Computed values

Crystal & Symmetry & Case & measured & Functional & Remark & Result \\
\hline
C15 HfZn$_{2}$ & - & - & volume = 16.34 Å³/atom (diffraction) & GGA-PBEsol & - & average volume per atom 15.7 A^3/atom \\
Co2AgCu & R3m & +2% biaxial strain in the (0001) plane, other dimensions held & - & SevenNet-0 (machine-learned potential) & - & E$_{strained}$ − E$_{unstrained}$ 10.73 meV/atom; direction-averaged in-plane stress σ$_{ip}$ (positive for tension) 6.165 GPa \\
Al$_{4}$P$_{3}$Sb & R3m & uniaxial strain ε = -2% along [0001] & - & GGA-PBE & - & E$_{strained}$ − E$_{unstrained}$ 3.831 meV/atom; σ$_{uniaxial}$ (tensile > 0) -2.626 GPa \\
Li$_{4}$MnF$_{7}$ & F$\bar{4}$3m & - & - & GGA-PBE & - & E$_{form}$ -2.78 eV atom⁻¹ \\
RbNaHI & P4mm & - & - & GGA-PBE & - & lowest optical-branch frequency at the BZ center (negative for an imaginary mode) 34.20 cm-1; mean electronic dielectric constant ε$_{∞}$ 2.779; long-wavelength index of refraction (isotropic average) 1.667; linear birefringence (e-ray index minus o-ray index) -0.052 \\
P & - & sheet & - & MACE-MPA-0 (machine-learned potential) & doubtful: it relaxed to a cell whose proportions differ from the given one's by over 8% & average in-plane Young's modulus Y$_{2D}$ 55.12 N/m \\
Na$_{2}$PbTiO$_{4}$ & I$\bar{4}$m2 & - & - & MACE-MPA-0 (machine-learned potential) & - & average volume per atom 13.8 A^3/atom \\
Bi4GaAlSb6 & Pm & - & - & r²SCAN & - & E$_{form}$ 0.04 eV atom⁻¹ \\
GaAlBN$_{3}$ & P3m1 & - & - & GGA-PBEsol & - & hole conductivity effective mass (directional harmonic mean) 0.565 m_e \\
diniobium pentoxide & I4/mmm & - & Nb2O5 (phase not stated): density = 4.47 g/cm³ & GGA-PBE & - & density 3.299 g/cm^3; mean NN distance 1.917 angstrom; cell parameter a 5.267 angstrom; unit-cell edge length c 9.646 angstrom; average distance from the Nb site to its 5 nearest neighbors 1.925 angstrom \\
MgZnSn2O6 & R3 & on the lattice of CdZnSn2O6 & - & r²SCAN & - & hole conductivity effective mass (directional harmonic mean) 2.400 m_e \\
Hg$_{2}$STe & P3m1 & - & - & GGA-PBEsol & doubtful & G$_{VRH}$ 12.87 GPa; Young's modulus E in the Hill approximation 35.40 GPa; elastic tensor component C$_{11}$ 64.68 GPa; elastic tensor component C$_{12}$ 40.08 GPa; elastic tensor component C$_{13}$ 34.19 GPa; elastic tensor component C$_{33}$ 82.33 GPa \\